Computed values

Within DFT (PBE), K4ZnPAs (R3m) (remark: doubtful) is found to have a mean electronic dielectric constant ε∞ of 4.887. Within DFT (PBE), zinc-blende ZnTe (remark: doubtful) is found to have a mean electronic dielectric constant ε∞ of 9.063. As measured, it has an electronic permittivity of 7.3 (cubic, 300 K). rutile MgF2 (P42/mnm) ((001)-plane biaxial strain: +1.6%, cell clamped out of plane) was studied in PBE+D3, where its mean electronic dielectric constant ε∞ equals 1.997. In experiments on unstrained MgF2 (rutile, P42/mnm), the electronic permittivity is 1.9. GaAlN2 (P3m1) (-3% biaxial strain parallel to (0001)) was studied in r2SCAN meta-GGA, where its mean electronic dielectric constant ε∞ equals 4.692, its static refractive index n(0) averaged over directions equals 2.166 and its double refraction (ne − no) equals 0.069. As measured, Al0.5Ga0.5N (alloy, P63mc) has an electronic permittivity of 4.4 (film, in the basal plane, infrared ellipsometry). Within DFT (PBEsol), CsLiMoSe4 (F-43m) (remark: doubtful) is found to have a mean electronic dielectric constant ε∞ of 4.483 and a static refractive index n(0) averaged over directions of 2.117. TiSiO4 (Cmmm) (-2.25% uniaxial strain along [100], other dimensions held) was studied in DFT (PBE) (remark: doubtful), where its mean electronic dielectric constant ε∞ equals 5.702. Sr2TiPbO6 (Fm-3m) (using the Ba2TiPbO6 cell parameters) was studied in DFT (PBE) (remark: doubtful), where its mean electronic dielectric constant ε∞ equals 6.094. Zn5S2Se2Te (I-4m2) ([001] axis strained uniaxially by +2%) was studied in DFT (PBEsol) (remark: doubtful), where its mean electronic dielectric constant ε∞ equals 7.460 and its static refractive index n(0) averaged over directions equals 2.731. Within DFT (PBEsol), MgCdTe2 (R3m) ((0001)-plane biaxial strain: +1.5%, cell clamped out of plane) (remark: doubtful) is found to have a mean electronic dielectric constant ε∞ of 7.102 and a static refractive index n(0) averaged over directions of 2.665. Cu2InGaO4 (P2/m) was studied in DFT (PBEsol) (remark: doubtful), where its mean electronic dielectric constant ε∞ equals 5.712 and its static refractive index n(0) averaged over directions equals 2.390. KCl (Fm-3m) (using the RbCl cell parameters) was studied in DFT (PBE), where its mean electronic dielectric constant ε∞ equals 2.151, its static refractive index n(0) averaged over directions equals 1.467 and its double refraction (ne − no) equals 0.000. As measured, unstrained KCl (NaCl type, Fm-3m) has an electronic permittivity of 2.1 (infrared reflectivity oscillator fit). As measured, unstrained KCl (sylvite) has a refractive index of 1.49 (infrared window). cubic BAs was studied in DFT (PBE), where its mean electronic dielectric constant ε∞ equals 9.863. Within DFT-LDA, Ba2PCl (R-3m) (remark: doubtful) is found to have a mean electronic dielectric constant ε∞ of 6.515 and a static refractive index n(0) averaged over directions of 2.553. Within DFT (PBEsol), Ga2Al3Sb5 (C2) (remark: doubtful) is found to have a mean electronic dielectric constant ε∞ of 14.03 and a static refractive index n(0) averaged over directions of 3.745. Within DFT (PBEsol), MgTaNbO6 (P42nm) is found to have a mean electronic dielectric constant ε∞ of 5.556, a static refractive index n(0) averaged over directions of 2.357 and a double refraction (ne − no) of 0.104. Within DFT (PBEsol), BaTiO3 (Amm2) (at 10 GPa) is found to have a mean electronic dielectric constant ε∞ of 6.717 and a static refractive index n(0) averaged over directions of 2.592. As measured, BaTiO3 (P4mm) at ambient pressure has an electronic permittivity of 5.8 (from n squared). As measured, BaTiO3 (orthorhombic, Amm2) at ambient pressure has a refractive index of 2.395 (at 589 nm, least principal value). Within DFT (PBE), Be2InN2Cl (P-6m2) (remark: doubtful) is found to have a mean electronic dielectric constant ε∞ of 6.605 and a static refractive index n(0) averaged over directions of 2.570. Within DFT (PBEsol), Ga3P2As (Imm2) (remark: doubtful) is found to have a mean electronic dielectric constant ε∞ of 11.50 and a static refractive index n(0) averaged over directions of 3.392. Within DFT (PBE), body-centered tetragonal ZnO ([001] axis strained uniaxially by +2%) (remark: doubtful) is found to have a mean electronic dielectric constant ε∞ of 5.249 and a static refractive index n(0) averaged over directions of 2.291. Experimentally, unstrained ZnO (P63mc) has an electronic permittivity of 3.7. Experimentally, unstrained ZnO (zincite, P63mc) has a refractive index of 2.013 (at 589 nm). Ag3ClBr2 (P-6m2) was studied in DFT (PBEsol) (remark: doubtful), where its mean electronic dielectric constant ε∞ equals 6.165. B2 CsCl was studied in PBE+D3(BJ), where its mean electronic dielectric constant ε∞ equals 2.830, its static refractive index n(0) averaged over directions equals 1.682 and its double refraction (ne − no) equals 0.000. Experiment gives CsCl (Pm-3m) an electronic permittivity of 2.6 and a refractive index of 1.6418 (at 589 nm). zinc-blende MgO was studied in DFT (PBEsol), where its mean electronic dielectric constant ε∞ equals 3.058. As measured, MgO (Fm-3m) has an electronic permittivity of 2.945. chlorargyrite (AgCl) ([001] axis strained uniaxially by +0.8%) was studied in DFT-LDA, where its mean electronic dielectric constant ε∞ equals 5.381, its static refractive index n(0) averaged over directions equals 2.320 and its double refraction (ne − no) equals -0.019. Experimentally, unstrained AgCl (Fm-3m) has an electronic permittivity of 4 (square of refractive index) and a refractive index of 2.01 (at 2000 nm). Al4SbAs3 (P-43m) was studied in DFT (PBEsol) (remark: doubtful), where its mean electronic dielectric constant ε∞ equals 10.57.